[MACE-MPA-0 (machine-learned potential)] FeCoPd (P3m1, #156): ΔEf = 0.08 eV per atom
[r2SCAN meta-GGA] NbCl5 (I4/m, #87) (remark: doubtful: it includes the strain energy of another functional's geometry): ΔEf = -1.41 eV per atom [experiment: NbCl5 (C2/m): formation enthalpy = -797.7 kJ/mol (at 298 K)]